Calculated properties

| Compound | Symmetry | System | Theory | Remark | Volume per atom [A^3/atom] | experiment |
|---|---|---|---|---|---|---|
| C8H7NO2 | P2_1 | at 1 GPa | rVV10 | - | 8.7 | C8H7NO2 (P21) at ambient pressure: volume = 9.86 Å³/atom (110 K, diffraction) |
| tetragonal GdNbO4 | - | -1.2% biaxial strain in the (001) plane | CHGNet 0.3.0 (machine-learned potential) | - | 13.0 | - |
| TaMnIr2 | Pmmm | at 2 GPa | PET-OMat-S (machine-learned potential) | not the ground state | 14.6 | - |
| NpPd2Si2 | I4/mmm | +1.2% biaxial strain in the (110) plane | GGA-PBEsol | not the ground state | 16.6 | - |
| TiNiGe | P-6m2 | - | r²SCAN | - | 13.7 | - |
| CoNiV2As4 | P-3m1 | - | SevenNet-l3i5 (machine-learned potential) | - | 15.0 | - |
| TiIrCuIn | F-43m | - | PET-OMat-S (machine-learned potential) | - | 15.8 | - |
| GeO | I4/m | - | r2SCAN+rVV10 | - | 16.8 | - |
| LiAg2TaSe4 | P-42m | - | PET-OMat-S (machine-learned potential) | - | 30.8 | - |
| BeCdHgSe3 | Cm | - | HSE | - | 24.5 | - |
| Si3C2Sn | P3m1 | +1.5% biaxial strain in the (0001) plane | HSE | - | 15.5 | - |
| NbCu2Al | Fm-3m | - | HSE | - | 14.0 | - |